* BN [P-6m2]: non-SCC DFTB (tight binding) volume 7.7 Å³ per atom [experimental value: BN (F-43m): volume 5.91 Å³/atom (diffraction)]
* Ni₂Na₇RbO₆ [C2/m]: PBE+U volume 16.1 Å³ per atom
* rock-salt SrO [Fm-3m]: MACE-MPA-0 (machine-learned potential) heat of formation -2.86 eV/atom [experimental value: formation enthalpy -590.4 kJ/mol (298 K)]
* ordered Ga₀.₇₅Al₀.₂₅ [P6̄m2]: PET-OMat-S (machine-learned potential) heat of formation 0.05 eV/atom
* half-Heusler BiPdY: DFT (PBEsol) lowest zone-centre optic mode frequency (negative when imaginary) 132.5 1/cm
* TiIr₂HfO₈ [Pm], at 8 GPa: DFT (PBEsol) volume 10.7 Å³ per atom
* NbTaAsP [Imm2]: DFT (PBE) volume 16.8 Å³ per atom
* ReWTe₄ [P6̄m2]: DFT (PBE) (remark: doubtful: it includes the strain energy of another functional's geometry) heat of formation 0.14 eV/atom
* W₄Ti [C2/m]: DFT (PBE) unit cell dimension a 13.04 Å, length of lattice vector b 4.488 Å, c 2.775 Å, D_calc 16.17 g/cm³, mean nearest-neighbour distance 2.731 Å, conventional unit cell angle β 98.12 °
* Mo2STe3 [Imm2], +0.5% biaxial strain in the (010) plane: r2SCAN+rVV10 hole effective mass (harmonic mean over directions) 1.347 m_e, total energy per atom referenced to zero strain 0.566 meV atom⁻¹, average in-plane stress (σxx + σyy)/2 (tensile > 0) 0.865 GPa
* Re₃N [P6̄m2], +1% (112̄0) biaxial strain: DFT (PBEsol) perpendicular strain ε⊥ along the (112̄0) normal -0.736 %
* Ni₃Pd₂Fe₄Mn [P4mm]: PET-OMat-S (machine-learned potential) bulk modulus B0 175 GPa
* Cr₃Ho₂C₆ [Cmmm]: DFT (PBE) volume 10.5 Å³ per atom
* Ga₃PAs₂ [Cc]: r2SCAN meta-GGA D_calc 4.939 g/cm³, mean nearest-neighbour distance 2.393 Å, unit cell dimension a 6.848 Å, length of lattice vector b 11.86 Å, c 6.846 Å, conventional unit cell angle β 109.4 °
* PdCoOSe [R3m], +0.75% uniaxial strain along [0001]: CHGNet 0.3.0 (machine-learned potential) total energy per atom referenced to zero strain 0.127 meV atom⁻¹, uniaxial stress (+ tensile, − compressive) 0.332 GPa
* Pb2SnNbO6 [P4/mmm], at 10 GPa: DFT-LDA volume change -5.269 %
* Hf₃N₂O₃ [Cmcm], at 2 GPa: rSCAN hole effective mass (harmonic mean over directions) 0.983 m_e
* CoNiO2 [P2/m], -2% biaxial strain in the (010) plane: DFT (PBE) (remark: doubtful: the run may have ended in a false, metastable or unconverged electronic or spin state) mean density of states in a window of roughly ±0.4 eV centred on EF 0.870 states/eV per atom, highest spin moment of any atom 2.400 Bohr magnetons, total energy per atom referenced to zero strain 6.949 meV atom⁻¹
* InTiZrN [P6̄m2], -1.5% (0001) biaxial strain: DFT (PBE) perpendicular strain ε⊥ along the (0001) normal 1.121 %
* Al₃CoWTi [Amm2]: r2SCAN meta-GGA mean density of states in a window of roughly ±0.2 eV centred on EF 0.536 states/eV per atom, spin polarisation near the Fermi level -18.29 %, highest spin moment of any atom 1.348 Bohr magnetons
* Ti₂Na₂Sb₂O [I4/mmm], +1.2% (001) biaxial strain: DFT (PBE) volume 21.0 Å³ per atom [experimental value: unstrained Ti2Na2Sb2O (I4/mmm): volume 20.40 Å³/atom (diffraction)]
* InLiS₂ [P3m1]: MACE-MPA-0 (machine-learned potential) c44 12.10 GPa, Hill-averaged Poisson ratio 0.309, polycrystalline longitudinal sound velocity 4.082 km s⁻¹, polycrystalline transverse sound velocity 2.145 km s⁻¹, Debye temperature from elastic constants 248.6 K
* Al₂Ga₃In₃Sb₈ [P3m1]: PET-OMat-S (machine-learned potential) bulk modulus B0 41 GPa
* ordered MnS₀.₅Se₀.₅ [R3̄m]: DFT (PBEsol) (remark: not the ground state) calculated VBM–CBM gap 0.00 eV